Computed values

crystal & space group & theory & result & experiment \\
\hline
L21 Rh$_{2}$CuSn & - & r²SCAN & average volume per atom 15 Å^3/atom & volume = 14.51 Å³/atom (diffraction) \\
CuSbS$_{3}$ & R$\bar{3}$ & r²SCAN+rVV10 & total magnetic moment per atom 0.0 μB per atom & - \\